[PBEsol] Nb2RhSi2 (P4/mbm, no. 127): calculated band gap = 0.00 eV
[LDA (VWN)] GaSi2Ge (R3m, no. 160): calculated band gap = 0.00 eV
[DD-RSH-CAM] CsBeBr2Cl (Cmc21, no. 36): calculated band gap = 7.98 eV
[vdW-DF3-opt2] Ca2AsPS6 (R3, no. 146), under biaxial strain of +0.5% in the (0001) plane: calculated band gap = 2.12 eV
[HSE06] Mg3BN3 (P4/mmm, no. 123), under biaxial strain of +2% in the (001) plane: calculated band gap = 1.04 eV
[HSE12] GeTiO4 (Cc, no. 9): calculated band gap = 6.87 eV
[HISS] BAlNAs (R3m, no. 160): calculated band gap = 0.00 eV
[LDA] HfSi2C3 (Imm2, no. 44): calculated band gap = 0.43 eV
[HSE06] ScBi2SbS6 (P1, no. 1), under uniaxial strain of +1.2% in the [001] direction: calculated band gap = 2.41 eV
[r2SCAN] BeHgCdTe3 (Imm2), on the lattice of BeHgZnTe3: calculated band gap = 1.22 eV
[HSE06] zinc-blende MnO (remark: doubtful): calculated band gap = 0.26 eV; vs measured: MnO (Fm-3m): band gap 3.6 eV
[r2SCAN0+SOC] Mg2Sn2P3Sb (C2, no. 5): calculated band gap = 2.37 eV